DFT results

According to DFT (PBEsol), C-site B in 211 MAX phase Zr$_2$AlC (1 out of 8) has a lattice parameter a of 3.301 Å, a c of 14.55 Å, an average of the 6 shortest interatomic distances from the doping site of 2.326 Å and an atomic volume change ΔΩ/Ω$_0$ of 0.834 %.
According to vdW-DF2, an ultrathin sheet of 3R-MoS$_2$ (2L) has an effective mass of electrons of 0.51 m_e.
At the r2SCAN meta-GGA level, Ta-site Ti in TaNbAs$_2$ (Imm2) (20% Ti-doped, +0.5% (001) epitaxial strain ({001} in tetragonal indexing)) shows a calculated energy gap between occupied and unoccupied states of 0.000 eV.
At the mBJ level, Sn-site Bi in SnSiO$_4$ (Cmmm) (1 out of 4) (remark: doubtful) shows a calculated width of the largest electronic gap close to E$_F$ of 1.572 eV.
According to RPBE, the Ta$_2$NbSi$_6$(001) surface (C222) (19.7 Å thin film) has an E$_{vac}$ − E$_F$ of 3.89 eV.
At the DFT (PBE) level, the InGaAsSb(100) surface (Pmm2) (19.7 Å thin film) shows a calculated minimum vertical band gap of 0.185 eV.
According to DFT (PBEsol), the xenotime-type LuPO$_4$(110) surface (9.6 Å thin film) has a valence band maximum below the vacuum level of 7.57 eV.
At the PBE0@PBE level, an ultrathin sheet of WMoS$_4$ (Pmma) (2L) shows a valence band maximum below the vacuum level of 6.02 eV.
According to HSE06 hybrid DFT, In$_3$PAs$_2$ (P3m1) has a calculated minimum vertical band gap of 0.746 eV. Experimentally, In3PAs2 (alloy, F-43m) has a band gap of 0.7 eV (0 K, transmission edge and photoluminescence).
At the DFT (PBE) level, the (010) surface of PtNi2 (P21/m) (4.0 Å film) shows a total magnetic moment per atom of 0.73 μ_B/atom.
According to rev-vdW-DF2, an ultrathin sheet of alpha-SnO (P4/nmm) (2L) has an E$_{vac}$ − E$_{CBM}$ of 3.67 eV. Measurements on SnO (P4/nmm) find an electron affinity of 3.8 eV (printed film about 4 nm thick, UPS).
According to DFT (PBEsol), N-site O in Zr$_2$N (P4$_2$/mnm) (1 out of 8) has a substitutional energy of -1.54 eV.